Calculations on rhombohedral lanthanum aluminate (R-3c, no. 167) with HSE yield a static dielectric constant κ of 26.2. Experiment gives it a static permittivity of 23 (rhombohedral perovskite, 298 K). Calculations on SrIr<sub>4</sub>Ge<sub>2</sub> (P4<sub>2</sub>/mnm, no. 136) (element: Ge) with PBEsol, harmonic yield a lowest non-acoustic phonon frequency at Γ using the PBEsol functional (negative values denote imaginary modes) of 69 cm^-1, a PBEsol wavenumber of the highest mode at q = 0 with no LO-TO correction of 245 cm^-1, a minimum phonon wavenumber over wave vectors that double the unit cell (DFT-PBEsol, negative when imaginary) of 42 cm^-1, a most negative phonon frequency (PBEsol, 0 if no imaginary modes) of 0 cm^-1, a maximum phonon frequency (PBEsol) of 248 cm^-1 and a PBEsol mean phonon frequency ⟨ω⟩ of 154 cm^-1. With r²SCAN, from the Fermi surface, we obtain for TiRh<sub>3</sub> (Pm-3m, no. 221) an average plasma frequency ω<sub>p</sub> of 6.09 eV. With linear response in r²SCAN, we obtain for Sc<sub>3</sub>S<sub>4</sub> (Cmmm, no. 65) an electron-phonon mass enhancement parameter λ of 0.23. With r²SCAN+rVV10, we obtain for BiSc<sub>3</sub>Te<sub>2</sub> (Immm, no. 71) a theoretical density of 6.44 g/cm3, a decomposition energy (negative if stable) of 50 meV per atom, a cohesive energy of 4.50 eV/atom and a density of states at the Fermi energy of 0.62 per eV per atom. With r²SCAN, we obtain for ordered ZrGe<sub>0.5</sub>Si<sub>1.5</sub> (Pmmn, no. 59) a theoretical density of 5.49 g/cm3, a decomposition energy (negative if stable) of 21 meV per atom, a cohesive energy of 5.51 eV/atom and a density of states at the Fermi energy of 0.21 per eV per atom. Calculations on ScAsS<sub>3</sub> (P2<sub>1</sub>/m, no. 11) with Boltzmann equation in r²SCAN+D4 yield a coherence fraction κ<sub>C</sub>/(κ<sub>P</sub> + κ<sub>C</sub>) at 300 K from r2SCAN BTE calculations of 3.36 %, a BTE-calculated mean phonon thermal conductivity κ<sub>ph</sub> at 300 K using the r²SCAN functional of 5.66 W/mK, an average frequency-normalised phonon broadening at 300 K from r2SCAN including dispersion interactions of 1.9 %, a r2SCAN BTE phonon thermal conductivity κ<sub>ph</sub> in the direction of poorest heat conduction at 300 K of 1.36 W/mK and a r2SCAN+rVV10 anisotropy ratio (max/min) of the lattice thermal conductivity at 300 K of 7.2. Calculations on WFeB (Pnma, no. 62) (j: 1.1, double counting: fixed, bands: r2scan, kelvin: 600) with r²SCAN+DMFT at 600 K with J = 1.1 eV and a fixed double counting, paramagnetic, with an assumed rate for phonons yield a DMFT resistivity in the paramagnetic state at 600 K of 107 μΩ-cm. Calculations on YSc<sub>3</sub>S<sub>6</sub> (R-3, no. 148) with a fit to the RPA's screening (on r²SCAN's bands) yield a range-separation parameter of the model dielectric function of 1.27 Å⁻¹. Calculations on KIrS<sub>2</sub> (R-3m, no. 166) with r²SCAN+rVV10 yield a calculated band-gap energy of 1.50 eV. Calculations on ZrFe<sub>4</sub>Al (F-43m, no. 216) with r²SCAN, at 300 K with vibrations yield a r2SCAN volume at 300 K including vibrational effects of 13.83 Å³ per atom. With Boltzmann equation in r²SCAN, we obtain for MgB4 (Pnma) a coherence fraction κ<sub>C</sub>/(κ<sub>P</sub> + κ<sub>C</sub>) at 300 K from r2SCAN BTE calculations of 4.05 %, a ratio of largest to smallest principal lattice thermal conductivity at 300 K from the phonon Boltzmann equation at the r²SCAN level of 1.45, a r2SCAN BTE phonon thermal conductivity κ<sub>ph</sub> in the direction of poorest heat conduction at 300 K of 11.78 W/mK, a mean ratio of phonon line width to phonon frequency at 300 K (DFT-BTE, r2SCAN) of 1.11 %, a BTE-calculated mean phonon thermal conductivity κ<sub>ph</sub> at 300 K using the r²SCAN functional of 13.85 W/mK and a r2SCAN orientationally averaged lattice thermal conductivity κ<sub>lat</sub> for 20 nm grains at 300 K of 6.08 W/mK. Calculations on Ce<sub>2</sub>ZnSb<sub>4</sub> (P-4m2, no. 115) with r²SCAN yield a site magnetic moment (max.) of 0.96 μB, a magnetisation μ<sub>0M</sub> of 0.00 T, an absolute value of the spin polarization at E<sub>F</sub> of 0.00 % and an energy by which FM order is favored over the best competing order of -12 meV per magnetic atom. With r²SCAN, we obtain for Y<sub>2</sub>Mn<sub>2</sub>Ni<sub>15</sub> (R-3m, no. 166) a volume of 12.6 Å³ per atom. With r²SCAN+rVV10, we obtain for Sc<sub>2</sub>InS (P6<sub>3</sub>/mmc, no. 194) a volume of 20.7 Å³ per atom. Calculations on V2SnC MAX phase (P63/mmc) with the Boltzmann equation for a metal (r²SCAN, scaled by Ziman's formula, with PBEsol's spin-orbit correction) yield a phonon-limited resistivity at 77 K from the Ziman formula (r2SCAN, including any spin-orbit correction) of 2.65 μΩ-cm. Calculations on Zr<sub>8</sub>C<sub>4</sub>N<sub>3</sub> (C2/m, no. 12) with r²SCAN+rVV10, for the best-conducting or the mean polarisation (remark: above a zero of ε1 at 1.96 eV that is too damped to count) yield an energy ħω_pl of the lowest plasma resonance (highest-conductivity or mean polarisation) of 16.51 eV. With r²SCAN, we obtain for NaSbTeO6 (P-31c) a B<sub>0</sub> of 67 GPa. Calculations on a (110)-oriented surface of ordered Hg<sub>0.5</sub>Zn<sub>0.5</sub>Te (I-42d, no. 122) with r²SCAN+rVV10 yield a surface formation energy of 0.34 J m-2. Calculations on a (110)-oriented surface of Ca<sub>5</sub>Ga<sub>2</sub>As<sub>6</sub> (Pbam, no. 55) with r²SCAN+rVV10 yield a surface formation energy of 0.86 J m-2. With r²SCAN, we obtain for Nd2Ru3Pd (R-3m) a B<sub>0</sub> of 152 GPa. Calculations on TaAl2 (I41/amd) with r²SCAN yield a B<sub>0</sub> of 147 GPa. Calculations on Li<sub>2</sub>EuSiSe<sub>4</sub> (I-42m, no. 121) with HSE yield a calculated direct gap E<sub>g</sub>^dir of 2.52 eV. Calculations on Dy<sub>4</sub>PdGa<sub>12</sub> (Im-3m, no. 229) with isotropic Eliashberg theory in r²SCAN yield an isotropic Migdal–Eliashberg critical temperature of 0.0 K. With r²SCAN+rVV10, we obtain for CdGaSbTe (R3m, no. 160) (temperature: 300) a highest principal lattice thermal conductivity (LTC) at 300 K from an r2SCAN phonon BTE calculation of 7.47 W/mK, an average LTC at 300 K excluding isotope scattering, from r2SCAN Boltzmann transport calculations of 7.13 W/mK, a four-phonon scattering fraction for heat-carrying modes at 300 K from the Boltzmann transport equation with r2SCAN of 21.4 %, a r2SCAN BTE mean free path Λ<sub>50</sub> at 50% thermal conductivity accumulation at 300 K of 53.8 nm, a BTE-calculated LTC along the a axis at 300 K using r2SCAN of 7.47 W/mK and a lattice contribution to the thermal conductivity along b at 300 K (Boltzmann transport, r2SCAN meta-GGA) of 7.47 W/mK. With r²SCAN, we obtain for stillwellite-type strontium borophosphate a ΔE<sub>f</sub> of -2.91 eV/atom. With r²SCAN, we obtain for Mg<sub>3</sub>Cu<sub>4</sub>Al<sub>2</sub> (C2/m, no. 12) a volume of 14.9 Å³ per atom. With r²SCAN+rVV10, we obtain for K<sub>3</sub>In<sub>4</sub>Bi<sub>4</sub> (I4/mmm, no. 139) a volume of 36.6 Å³ per atom. With r²SCAN+rVV10, we obtain for zincblende beryllium polonide a maximum acousto-optic figure of merit M<sub>2</sub> for longitudinal waves of 7.04 10⁻¹⁵ s³/kg, a max. Brillouin FOM (n⁷p²/ρv) of 76.2 10⁻⁹ m² s/kg and a maximum stress-optic coefficient of 19.9 per TPa. With r²SCAN, we obtain for Pr<sub>4</sub>CoNi (Pmc2<sub>1</sub>, no. 26) (remark: 4f moments left out) a site magnetic moment (max.) of 1.18 μB, a magnetisation μ<sub>0M</sub> of 0.00 T, an absolute value of the spin polarization at E<sub>F</sub> of 0.00 % and an energy by which FM order is favored over the best competing order of -33 meV per magnetic atom. With r²SCAN, we obtain for a (213)-oriented surface of alpha-diplatinum silicide a WF of 5.17 eV. As measured, Pt2Si (I4/mmm) has a work function of 5.17 eV (photoemission in ultrahigh vacuum). With r²SCAN+rVV10, we obtain for Mg2Cd2Te3Se (Cm) a net spin moment of 0.00 μB/atom.